trigonal SnSeTe (#156) by DFT (LDA) → near-Fermi-level density of states (DOS, window half-width ≈ 0.2 eV) 0.519 states/eV per atom, average Fermi velocity 7.705 10⁵ m/s
trigonal SnC (#156) by PET-OMAD-S (machine-learned potential) → heat of formation 0.75 eV/atom
rhombohedral ordered Ta0.4Nb0.6C (#166), (0001) in-plane biaxial strain of +1% by DFT-PBE → near-Fermi-level density of states (DOS, window half-width ≈ 0.2 eV) 0.381 states/eV per atom, strain energy per atom 3.871 meV/atom, mean in-plane stress σ_∥ (positive = tensile) 5.749 GPa
rhombohedral InGaSSe (#160) by MACE-MPA-0+D3(BJ) (machine-learned potential) → volume 26.2 Å³/atom
orthorhombic NbCoCu (#74), +2.4% strain along the [001] axis, no transverse cell relaxation by DFT-PBEsol → near-Fermi-level density of states (DOS, window half-width ≈ 0.2 eV) 1.305 states/eV per atom, spin polarisation of the electronic states near the Fermi level 7.75 %, highest spin magnetic moment among all atomic sites 0.300 Bohr magnetons, strain energy per atom 6.982 meV/atom, uniaxial stress σ (positive in tension) 7.139 GPa
CoPt2PdSi4 (Pm) by PET-OMat-S (machine-learned potential) → heat of formation -0.60 eV/atom
SbAlNP (P3m1) by DFT-PBEsol (remark: doubtful) → near-Fermi-level density of states (DOS, window half-width ≈ 0.2 eV) 0.058 states/eV per atom
hexagonal SbTaAs2I2 (#187) by DFT-PBEsol → calculated E_g 0.00 eV
wurtzite CuCl (#186) by GFN1-xTB (tight binding) → volume 20.9 Å³/atom [experiment: volume 21.25 Å³/atom (diffraction)]
tetragonal Rb2CsScF6 (#87), (110) in-plane biaxial strain of -2.4% by DFT (LDA) → volume 18.2 Å³/atom
Ge3SSe5, sheet, on the lattice of Pt3SSe5 by DFT (LDA) (remark: doubtful) → E_vac − E_F 6.05 eV
HfCoNiSi2 (I-4m2), +1.2% shear strain between [001] and [110] by DFT-PBEsol → nearest-neighbor distance averaged over all atoms 2.350 Å, shortest Si nearest-neighbour distance 2.229 Å, maximum distance from Si to its first-shell neighbors 2.296 Å